First-principles data

When Li$_4$SbNbO$_6$ (space group C2, #5) is calculated with MACE-MPA-0 (machine-learned potential), the volume is 10.8 Å³ per atom.

When TaSi (space group Cmmm, #65) is calculated with PBE, the volume is 15.9 Å³ per atom.

When HgZn$_4$S$_3$Se$_2$ (space group Cm, #8) (+2% (0001) biaxial strain) is calculated with Stillinger-Weber (force field), the volume is 22.5 Å³ per atom.

When GeO2 (P42/mnm) is measured, the volume is 9.26 Å³/atom (diffraction). We ran PBEsol on tetragonal GeO$_2$ and found that its volume is 9.4 Å³ per atom.

We ran PBE on NiPtCuAl (space group F$\bar{4}$3m, #216) and found that its volume is 13.2 Å³ per atom.

When GeZr$_2$O$_6$ (space group C2, #5) is calculated with MACE-MPA-0+D3(BJ) (machine-learned potential), the volume is 17.1 Å³ per atom.

We ran PET-MAD-S 1.6 (machine-learned potential) on Sn$_5$S$_4$Se (space group Immm, #71) (-1% (001) biaxial strain) and found that its volume is 25.0 Å³ per atom.

Experimentally, BaSnO3 (Pm-3m) has a volume of 13.87 Å³/atom (diffraction). When cubic perovskite BaSnO$_3$ is calculated with rigid-ion Morse (force field), the volume is 14.0 Å³ per atom.

When MgZnHf2O6 (space group R3) is calculated with PET-OMat-S+D3(BJ) (machine-learned potential), the volume is 11.5 Å³ per atom.

We ran r2SCAN+D3(BJ) on HfZrSe$_2$Te$_2$ (space group P$\bar{3}$m1, #164) and found that its volume is 27.9 Å³ per atom.

As measured, unstrained BaTiO3 (Pm-3m) has a volume of 13.14 Å³/atom (298 K, diffraction). We ran rigid-ion Morse (force field) on cubic perovskite BaTiO$_3$ (+0.8% (001) biaxial strain) and found that its volume is 12.9 Å³ per atom.

When Cr$_3$CuZn$_4$ (space group Im$\bar{3}$m, #229) is calculated with PET-OMat-S (machine-learned potential), the volume is 14.2 Å³ per atom.